DFT results

BaZnTe2O7 (space group Ama2), at 5 GPa by r²SCAN -> volume 13.5 Å³ per atom [expt.: BaZnTe2O7 (Ama2) at ambient pressure: volume 14.12 Å³/atom (296 K, diffraction)]
MgTe (space group No. 160) by PBEsol -> volume 33.4 Å³ per atom [expt.: MgTe (P63mc): volume 33.00 Å³/atom (diffraction)]
BeHgSi2P4 (space group No. 82) by PBEsol -> volume 18.6 Å³ per atom
FeTaCSe2 (space group No. 156) by rVV10 -> volume 16.2 Å³ per atom
LiAu2Si (space group No. 225) by HSE12s+SOC -> volume 14.9 Å³ per atom
BaLaTe2 (space group No. 12) by PET-OMAD-S (machine-learned potential) -> volume 36.4 Å³ per atom
MoAs (space group No. 194) by HSE06 -> volume 15.8 Å³ per atom
YCrF6 (space group No. 148), -4.5% biaxial strain in the (0001) plane by PET-OMat-S (machine-learned potential) -> volume 16.2 Å³ per atom
V2Co (space group No. 140) by r²SCAN -> volume 12.4 Å³ per atom
HfZrZnIn (space group No. 139), at 10 GPa by PBEsol -> volume 17.8 Å³ per atom
RbLaHgBr6 (space group P312), at 1 GPa by r²SCAN -> volume 37.2 Å³ per atom
Ga2InB2P5 (space group Cm) by PBEsol -> volume 17.1 Å³ per atom
CaMgAu2Ga (space group No. 22) by MS1 -> volume 21.0 Å³ per atom
Al2B3N4As (space group No. 44) by r²SCAN -> volume 9.1 Å³ per atom
zinc blende GaN by MS0 -> volume 11.3 Å³ per atom [expt.: GaN (P63mc): volume 11.52 Å³/atom (diffraction)]
CsRbS (space group F-43m) by HSE06 -> volume 42.6 Å³ per atom
AgAlSe2 (space group No. 115), +2.4% biaxial strain in the (001) plane by MACE-MPA-0+D3(BJ) (machine-learned potential) -> volume 24.7 Å³ per atom [expt.: unstrained AgAlSe2 (I-42d): volume 23.83 Å³/atom (diffraction)]
LiAgO2 (space group No. 53) by rev-vdW-DF2+U -> volume 11.6 Å³ per atom
Li3NbO4 (space group No. 139) by TM -> volume 8.8 Å³ per atom [expt.: Li3NbO4 (C2/m): volume 9.48 Å³/atom (300 K, diffraction)]
SrAu2O2 (space group No. 141) by PBEsol -> volume 17.1 Å³ per atom
CoCuAl (space group No. 129) by r²SCAN -> volume 11.9 Å³ per atom
YPd2AgGa2 (space group No. 164) by PET-OMat-S (machine-learned potential) -> volume 18.2 Å³ per atom
Ti2BN (space group No. 63) by r²SCAN+D3(BJ)-ATM -> volume 10.0 Å³ per atom
TiTaW2Mo4 (space group R-3m) by r²SCAN -> volume 15.9 Å³ per atom